SevenNet-l3i5 (machine-learned potential) predicts that orthorhombic LuYAl2O6 (space group Pmma, #51) (Pmma ordering, 33% unlike pairs) has a mean atomic volume of 10.3 A^3/atom. PBEsol predicts that monoclinic Li3Co2VO6 (space group C2/m, #12) has a mean atomic volume of 8.2 A^3/atom. LDA predicts that rhombohedral CuHFCl (space group R3m, #160) (biaxially strained by +1% in the (0001) plane) has a mean atomic volume of 15.6 A^3/atom. PBEsol gives rhombohedral AlH3 (space group R-3c, #167) a mean atomic volume of 7.9 A^3/atom. Measurements on AlH3 (Pnnm) find a volume of 9.52 Å³/atom (293 K, diffraction).